ScIn$_{2}$AlO$_{6}$ (R3, no. 146) / MACE-MPA-0 (machine-learned potential) / Hill shear modulus 80.78 GPa / Young's modulus (Voigt–Reuss–Hill average) 209.2 GPa / C11 307.4 GPa / C12 139.7 GPa / C13 102.9 GPa / C33 241.7 GPa
TiNiSb (F-43m) / SevenNet-0 (machine-learned potential) / Hill shear modulus 43.79 GPa / Young's modulus (Voigt–Reuss–Hill average) 118.6 GPa / C11 203.3 GPa / C12 101.8 GPa / C44 39.70 GPa / Poisson's ratio ν$_{H}$ in the Hill approximation 0.354
MoOs2Al (Fm-3m) / MACE-MPA-0 (machine-learned potential) / Hill shear modulus 89.57 GPa / Young's modulus (Voigt–Reuss–Hill average) 248.3 GPa / C11 437.5 GPa / C12 327.2 GPa / C44 123.9 GPa / Poisson's ratio ν$_{H}$ in the Hill approximation 0.386
TaNbN$_{2}$ (P3m1, no. 156) / PET-OMAD-S (machine-learned potential) / Hill shear modulus 42.29 GPa / Young's modulus (Voigt–Reuss–Hill average) 120.1 GPa / C11 263.7 GPa / C12 209.1 GPa / C13 231.0 GPa / C33 507.9 GPa
hexagonal BN / DFT (LDA) / Hill shear modulus 98.90 GPa / Young's modulus (Voigt–Reuss–Hill average) 243.4 GPa; vs measured: Young's modulus 33.73 GPa (α, ceramic, 298 K, hot-pressed, perpendicular to pressing direction); BN (zincblende, F-43m): shear modulus 410 GPa (ceramic, resonance ultrasound spectroscopy with micromechanics correction)
Al4NPAs2 (P-42m) / PET-OMat-S (machine-learned potential) / Hill shear modulus 49.83 GPa / Young's modulus (Voigt–Reuss–Hill average) 125.8 GPa / C11 134.7 GPa / C12 66.76 GPa / C13 65.40 GPa / C33 131.9 GPa
Pb$_{2}$CrSe$_{2}$Te (P3m1, no. 156) / MACE-MPA-0 (machine-learned potential) (remark: doubtful: it relaxed to a cell whose proportions differ from the given one's by over 8%) / Hill shear modulus 17.79 GPa / Young's modulus (Voigt–Reuss–Hill average) 47.78 GPa / C11 70.44 GPa / C12 29.81 GPa / C13 47.42 GPa / C33 74.64 GPa
CoCu$_{4}$ (R$\bar{3}$m, no. 166) / PET-OMat-S (machine-learned potential) / Hill shear modulus 56.69 GPa / Young's modulus (Voigt–Reuss–Hill average) 151.2 GPa / C11 254.9 GPa / C12 117.4 GPa / C13 89.61 GPa / C33 261.1 GPa
ZnAg$_{6}$Cl$_{8}$ (Fm$\bar{3}$m, no. 225) / GFN1-xTB (tight binding) / Hill shear modulus 12.64 GPa / Young's modulus (Voigt–Reuss–Hill average) 35.23 GPa / C11 88.41 GPa / C12 38.72 GPa / C44 7.75 GPa
Fe$_{4}$B$_{3}$ (C2/c, no. 15) / PET-OMat-S (machine-learned potential) / Hill shear modulus 141.9 GPa / Young's modulus (Voigt–Reuss–Hill average) 353.8 GPa / Poisson's ratio ν$_{H}$ in the Hill approximation 0.246 / aggregate compressional wave velocity V$_{P}$ 7.712 km s⁻¹ / transverse sound velocity v$_{t}$ of the polycrystalline aggregate 4.474 km s⁻¹ / Debye temperature Θ$_{D}$ from the average sound velocity 722.7 K
GaAl3As3Sb (Imm2) / PET-OMat-S (machine-learned potential) / Hill shear modulus 35.80 GPa / Young's modulus (Voigt–Reuss–Hill average) 89.27 GPa / maximum phonon frequency at Γ (simulation cell) 355.1 1/cm / E − E(R3m ordering) 1.852 meV/atom / Poisson's ratio ν$_{H}$ in the Hill approximation 0.247 / empirical Vickers hardness estimate 5.407 GPa
zinc-blende CdS (F-43m) / DFT-PBE / Hill shear modulus 17.46 GPa / Young's modulus (Voigt–Reuss–Hill average) 47.27 GPa / C11 66.97 GPa / C12 47.39 GPa / C44 25.70 GPa; vs measured: CdS (P63mc): Young's modulus 42 GPa; CdS (hexagonal, P63mc): shear modulus 15 GPa (293 K, polycrystal average from single-crystal data)
In$_{6}$P$_{5}$As (P3m1, no. 156) / SevenNet-0 (machine-learned potential) / Hill shear modulus 27.72 GPa / Young's modulus (Voigt–Reuss–Hill average) 71.26 GPa / C11 98.73 GPa / C12 39.87 GPa / C13 34.61 GPa / C33 85.02 GPa
CrMoN$_{2}$ (R$\bar{3}$m, no. 166) / SevenNet-l3i5 (machine-learned potential) (remark: not the ground state; doubtful: it relaxed to a cell whose proportions differ from the given one's by over 8%) / Hill shear modulus 25.76 GPa / Young's modulus (Voigt–Reuss–Hill average) 75.39 GPa / C11 450.6 GPa / C12 378.6 GPa / C13 299.8 GPa / C33 338.6 GPa
Ga2AsSb (P3m1) / DFT-PBEsol / Hill shear modulus 34.87 GPa / Young's modulus (Voigt–Reuss–Hill average) 87.24 GPa / C11 110.5 GPa / C12 35.16 GPa / C13 28.52 GPa / C33 120.0 GPa
RuCoPtIr (P4mm, no. 99) / SevenNet-0 (machine-learned potential) / Hill shear modulus 43.03 GPa / Young's modulus (Voigt–Reuss–Hill average) 118.6 GPa / C11 252.3 GPa / C12 95.44 GPa / C13 133.7 GPa / C33 223.2 GPa